Simulation summary

crystal  symmetry  measured  method  result
N3S4Cl  Fmm2  -  hybrid DFT (HSE06)  calculated band gap 2.26 eV
AgCoF5  C2/c  -  r2SCAN+rVV10  largest altermagnetic splitting 0.12 eV; mean altermagnetic splitting 0.014 eV; lead of the best altermagnetic order over the best other 7.6 meV per magnetic atom
CsClO4  P2_1/m  -  DFT (r2SCAN)  net moment 0.00 μB per atom
Ba4Zn2Fe2O9  C2  -  DFT (r2SCAN)  density 5.87 g/cm³; energy above competing phases 35 meV/atom; cohesive energy 4.97 eV/atom
ScSeBr  Pmmn  -  DFT (PBE)  volume 31.6 Å³ per atom
CdSiTe3  C2/m  -  r2SCAN+rVV10  density 5.07 g/cm³; energy above competing phases 54 meV/atom; cohesive energy 2.91 eV/atom
CaAu2O4  I4_1/a  -  DFT (r2SCAN)  shear modulus 53 GPa; Young's modulus 138 GPa
TbZnSn  P63mc  -  DFT (r2SCAN)  bulk modulus 69 GPa
Mn2OF2  P-1  -  r2SCAN+U  energy of formation -2.48 eV per atom
Rb2HgCrF4  I4/mmm  -  r2SCAN+U  density 5.20 g/cm³; energy above competing phases 126 meV/atom
CsTlF3  R-3  -  hybrid DFT (HSE06)  calculated band gap 3.47 eV
Cs2TlCuF6  Fm-3m  -  DFT (PBE)  volume 19.2 Å³ per atom
Gd2SiS  I4_1/amd  -  DFT (r2SCAN)  net moment 0.00 μB per atom
Ac2AgO4  I4/mmm  -  DFT (r2SCAN)  energy of formation -2.71 eV per atom
Sr8NiSn  C2  -  DFT (r2SCAN)  density 3.10 g/cm³; cohesive energy 2.30 eV/atom; states at Fermi level 0.63 per eV per atom
PdTl2  I4/mcm  volume 21.58 Å³/atom (diffraction)  DFT (r2SCAN)  volume 22.5 Å³ per atom